| compound | symmetry | system | observed | functional | remark | result |
|---|---|---|---|---|---|---|
| Li2NbOsO6 | R3, rhombohedral | - | - | DFT-LDA | - | lattice parameter along the a axis 5.068 angstrom; unit-cell edge length c 13.49 angstrom; volumetric mass density 6.526 g/cc; average nearest-neighbor distance ⟨dNN⟩ 1.934 angstrom; minimum distance from Li to its nearest neighbors 1.994 angstrom; maximum first-shell Li–neighbour separation r_max 2.005 angstrom |
| 2H-copper aluminum oxide | - | - | - | PBE0 | - | calculated Eg 4.21 eV |
| V2CN | P4/mmm, tetragonal | - | - | r2SCAN meta-GGA | without LO-TO splitting | ω_max(Γ) 610 cm⁻¹ |
| In4O4SeS | P-6m2, hexagonal | (0001) in-plane biaxial strain of -0.5% | - | GGA-PBEsol | - | volume per atom 15.0 Å^3/atom |
| silver gallium oxide | R-3m, rhombohedral | keeping the AgInO2 lattice | - | PET-OMat-S+D3(BJ) (machine-learned potential) | - | lowest q = 0 optical phonon frequency ν_opt (minus sign if imaginary) 71.36 cm⁻¹ |
| Ti4In2CN | P-3m1 | +3% uniaxial strain along [11-20] | - | GGA-PBEsol | - | near-Fermi-level density of states (DOS, window half-width ≈ 0.2 eV) 0.387 states/eV per atom; elastic strain energy 9.548 meV per atom; σ (uniaxial, tension positive) 7.168 GPa |
| FeSi-type ruthenium monosilicide | - | - | band gap = 0.31 eV (activated resistivity) | GW (G0W0 from PBE) | doubtful: the step to a band edge, which was taken from another method's bands, may not hold here | calculated Eg 0.38 eV |
| AlB2Sb3 | P3m1, trigonal | - | - | r2SCAN meta-GGA | - | calculated Eg 0.00 eV |
| Mg4Zn3O7 | R-3m, rhombohedral | R-3m ordering, 29% unlike pairs | - | GGA-PBE | - | volumetric mass density 4.881 g/cc; average nearest-neighbor distance ⟨dNN⟩ 2.133 angstrom; lattice parameter along the a axis 3.033 angstrom; unit-cell edge length c 51.91 angstrom |
| LaAlS3 | I-4m2, tetragonal | - | - | GGA-PBE | - | calculated Eg 0.51 eV |
| ordered AlP0.25Sb0.25As0.5 | I-4, tetragonal | (001) in-plane biaxial strain of +0.8% | - | GGA-PBEsol | - | volume per atom 23.9 Å^3/atom |
| BaSb2Te4 | - | sheet | - | HSE06 hybrid DFT | - | IP 5.62 eV |
| Nb3VO8 | Cmmm, orthorhombic | uniaxial strain ε = -1% along [010] | - | GGA-PBEsol | not the ground state | near-Fermi-level density of states (DOS, window half-width ≈ 0.4 eV) 0.483 states/eV per atom; spin polarization around the Fermi energy 27.41 %; elastic strain energy 1.185 meV per atom; σ (uniaxial, tension positive) -3.578 GPa |
| PbSb2O6-type SrSb2O6 | P-31m | - | volume = 14.35 Å³/atom (294 K, diffraction) | GGA-PBE | - | volume per atom 15.1 Å^3/atom |
| quartz-type germanium dioxide | - | - | a = 4.989, c = 5.653 Å (single crystal, 295 K, single-crystal X-ray diffraction), density = 4.28 g/cm³ (hexagonal quartz-like) | GGA-PBE | - | lattice parameter along the a axis 5.088 angstrom; unit-cell edge length c 5.766 angstrom; volumetric mass density 4.031 g/cc |
| Tl2OsCl3Br3 | Fmm2, orthorhombic | (001) in-plane biaxial strain of +3.6% | - | GGA-PBE | - | near-Fermi-level density of states (DOS, window half-width ≈ 0.2 eV) 0.507 states/eV per atom; spin polarization around the Fermi energy -99.37 %; max. atomic spin moment ms 1.419 Bohr magnetons |
| In3P2As | C222, orthorhombic | uniaxial strain ε = +1% along [010] | - | GGA-PBE | - | lattice parameter along the a axis 6.013 angstrom; unit-cell parameter b 18.27 angstrom; unit-cell edge length c 6.017 angstrom; volumetric mass density 4.837 g/cc; average nearest-neighbor distance ⟨dNN⟩ 2.603 angstrom; minimum distance from In to its nearest neighbors 2.590 angstrom |
| TaMoC2 | R-3m, rhombohedral | - | - | GGA-PBEsol | - | lattice parameter along the a axis 3.107 angstrom; unit-cell edge length c 15.14 angstrom; volumetric mass density 11.84 g/cc; average nearest-neighbor distance ⟨dNN⟩ 2.192 angstrom; minimum distance from Ta to its nearest neighbors 2.196 angstrom; maximum first-shell Ta–neighbour separation r_max 2.196 angstrom |
| AlTaN2O | Fmmm, orthorhombic | - | - | SCAN | - | calculated Eg 0.00 eV |
| YLuO3 | R32, rhombohedral | (11-20) in-plane biaxial strain of -1% | - | SevenNet-0 (machine-learned potential) | - | volume per atom 14.1 Å^3/atom |
| Hf3CN2 | P21/m | - | - | PET-OMAD-S (machine-learned potential) | - | volume per atom 11.7 Å^3/atom |
| HfZrGe2O8 | I-4m2 | - | - | GGA-PBEsol | - | volume per atom 11.7 Å^3/atom |
| AlB3N4 | C2/m | +1% biaxial strain in the (001) plane, other dimensions held | - | r2SCAN+rVV10 | - | hole eff. mass (directional harmonic avg.) 1.302 m0; elastic strain energy 3.699 meV per atom; avg. in-plane stress (+ = tension) 6.516 GPa |
| ZrWC2 | P-6m2, hexagonal | - | - | r2SCAN meta-GGA | - | near-Fermi-level density of states (DOS, window half-width ≈ 0.2 eV) 0.581 states/eV per atom; mean carrier speed at the Fermi energy 3.064 10⁵ m/s |
| HfMoV2O8 | P2 | - | - | r2SCAN meta-GGA | - | calculated Eg 0.00 eV |
| ordered Hf0.5Zr0.25Ti0.25O2 | P-42m, tetragonal | (001) in-plane biaxial strain of -4.5% | - | GGA-PBE | - | strain perpendicular to the (001) plane 4.430 % |
| NaBiTi2O6 | R3 | +1.6% uniaxial strain along [0001] | - | r2SCAN meta-GGA | - | avg. transverse strain εT -0.219 % |
| MgMnS2 | P-4m2, tetragonal | - | - | DFT-LDA | - | magnetic moment per atom 0.00 Bohr magnetons per atom |
| vacancy-ordered double perovskite cesium hexabromoplatinate | Fm-3m, cubic | - | optical gap = 1.88 eV (powder) | GGA-PBEsol | - | calculated Eg 1.27 eV |
| Fe2Pt3Ni3 | P-4m2, tetragonal | - | - | GGA-PBE | - | magnetic moment per atom 1.18 Bohr magnetons per atom |
| Mn3PtNi2Sb3 | P3m1 | - | - | PW91 | - | near-Fermi-level density of states (DOS, window half-width ≈ 0.2 eV) 0.249 states/eV per atom; spin polarization around the Fermi energy 86.79 %; max. atomic spin moment ms 4.083 Bohr magnetons |
| MgReSbBi | I4/mmm, tetragonal | - | - | optB88-vdW | - | volume per atom 24.1 Å^3/atom |